DFT results

| Formula | Space group | System | experiment | Method | Remark | Result |
|---|---|---|---|---|---|---|
| YbAl2Ge2 | P-3m1 | (0001)-oriented surface, 13.5 Å thick film | - | DFT (r2SCAN) | - | E_surf 0.91 J/m2 |
| YTi2Al4 | I4/mmm | neutral N interstitial, 28-atom cell | - | DFT (r2SCAN) | - | D(E) averaged from about 0.4 eV below to about 0.4 eV above EF 0.725 states/eV per atom |
| CdZn7O8 | P3m1 | neutral O monovacancy (site 5 of 8), periodic cell with 64 atoms | - | MS0 | - | computed maximum bandgap in the neighbourhood of the Fermi energy 0.883 eV; computed energy separation between the highest filled and lowest empty states 0.883 eV |
| MgCd2Ga | Cmcm | - | - | DFT (LDA) | doubtful: it includes the strain energy of another functional's geometry | excess enthalpy over a mechanical mixture of Cmcm Mg3Ga and Cmcm Cd3Ga -62.56 meV atom⁻¹ |
| CaAl2Te4 | - | film, in (100) orientation,, thickness ≈ 12 Å, indices referred to the ordered cell, Se substituted for the outermost Te | - | HSE12 | - | computed direct band gap 2.853 eV |
| Au2In6Sn | P-3m1 | neutral Au monovacancy, 36-atom simulation cell, with respect to the elemental phases | - | DFT (r2SCAN) | - | E_f 1.30 eV |
| NiCuS4 | C2/c | free-standing 2D crystal, 2 ML | - | r2SCAN+rVV10 | - | work function 5.22 eV |
| Ir4Cu | I4/m | Ag substitutional on Ir, x_Ag = 25% | - | HSEsol | - | D(E) averaged from about 0.4 eV below to about 0.4 eV above EF 0.666 states/eV per atom |
| Hf2NbCN2 | I4mm | - | - | DFT-PBEsol | - | computed band gap 0.00 eV |
| VMn5Ga4 | P4/mmm | - | - | DFT (LDA) | - | total magnetic moment per atom 0.79 μB/atom |
| BaScIrO6 | P312 | (11-20)-oriented surface, 8.0 Å thick film | - | DFT-PBEsol | - | D(E) averaged from about 0.2 eV below to about 0.2 eV above EF 0.444 states/eV per atom; spin polarization near the Fermi level 59.45 %; largest single-site spin moment (m_max) 0.908 μ_B |
| CuFeSb | R-3m | - | CuFeSb (P4/nmm): ordered moment = 1.5 μB (for Fe, neutron powder diffraction) | DFT (LDA) | - | D(E) averaged from about 0.4 eV below to about 0.4 eV above EF 0.774 states/eV per atom; spin polarization near the Fermi level -36.87 %; largest single-site spin moment (m_max) 1.734 μ_B |